## Mo4SeS5Te2, two-dimensional (2D) nanosheet
r²SCAN results
remark: doubtful
valence band maximum below the vacuum level: 5.7 eV

## NiSi2 in Fm-3m, (111) surface, 15.6 Å film
GGA-PBEsol results
surface energy: 1.2 J m-2

## rutile TiO2, Pd(Ti), 12.5% Pd
r²SCAN results
theoretical largest energy gap near the Fermi level: 0.967 eV
theoretical occupied-unoccupied gap: 0.967 eV
expt.: undoped TiO2 (rutile, P42/mnm): band gap 2.9 eV (indirect)

## Co2GaAl, thin (110)-oriented layer, about 8 Å thick, with Zn for the outermost Al
GGA-PBEsol results
work function Φ: 4.9 eV

## orthorhombic CoNiGeSi in Pmm2, #25, (110) face, 8.9 Å film
PET-OMat-S (machine-learned potential) results
surface energy: 1.0 J m-2

## cubic K2MgZnF6 in Fm-3m, #225, Tl(Mg), 25% Tl
HSEsol results
theoretical largest energy gap near the Fermi level: 3.387 eV
theoretical occupied-unoccupied gap: 1.324 eV
total magnetization of the cell: 1 μ_B
largest on-site spin moment: 0.216 μ_B

## Pt2Ge in I4/mmm
GGA-PBE results
density of states N(E) averaged over approximately EF ± 0.4 eV: 0.284 states/eV per atom

## Mg2SiO4 in Fd-3m, neutral Si vacancy, 56-atom cell
HSE06+D4 results
theoretical largest energy gap near the Fermi level: 4.174 eV
theoretical occupied-unoccupied gap: 1.697 eV
total magnetization of the cell: 4 μ_B
largest on-site spin moment: 0.748 μ_B
expt.: undoped Mg2SiO4 (forsterite, Pnma): band gap 8.7 eV (300 K, normal-incidence specular reflectance)

## monoclinic In2Sb2Se3Te3 in Cm, #8, two-dimensional (2D) nanosheet, 2 layers
PBE+D3 results
theoretical energy gap: 0.4 eV

## cubic FeSe2 in Pa-3, #205
GGA-PBEsol results
cell volume per atom: 15 Å^3/atom
expt.: FeSe2 (Pnnm): volume 16.58 Å³/atom (diffraction)

## trigonal Zn6P3BrCl2 in P31m, #157
PET-OMat-S+D3(BJ) (machine-learned potential) results
highest zone-center phonon frequency of the computed cell: 402.4 1/cm

## tetragonal ZrSiTe in P4/nmm, #129, v(Zr)[0], 24-atom cell, from the pure elements
AM05 results
remark: doubtful: it includes the strain energy of another functional's geometry
ΔEf: 4.3 eV